DFT results

When AlPO4 (No. 82) ((001) plane strained biaxially by -0.75%) is calculated with MACE-MPA-0 (machine-learned potential), the volume is 16 Å³ per atom. When unstrained AlPO4 (I-4) is measured, the volume is 12.94 Å³/atom (diffraction). We ran DFT-PBEsol on IrPd (No. 166) ((0001) plane strained biaxially by +1.2%) and found that its volume is 14 Å³ per atom. When NbBa2InO6 (No. 123) (at a pressure of 3 GPa) is calculated with MACE-MPA-0 (machine-learned potential), the volume is 15 Å³ per atom. When PbAs (No. 187) is calculated with DFT (LDA), the volume is 24 Å³ per atom. We ran GFN1-xTB (tight binding) on Al2GaBAs4 (No. 8) (+2.4% [100] uniaxial strain) and found that its volume is 20 Å³ per atom. When AlGe2TaO6 (No. 225) (at a pressure of 8 GPa) is calculated with DFT (LDA), the volume is 11 Å³ per atom. We ran PET-MAD-S 1.6 (machine-learned potential) on GaAl2PAs2 (P3m1) (+0.75% uniaxial strain along [0001]) and found that its volume is 22 Å³ per atom. When Ni4Si3Ge (No. 6) ((010) plane strained biaxially by -3.6%) is calculated with MACE-MPA-0 (machine-learned potential), the volume is 12 Å³ per atom.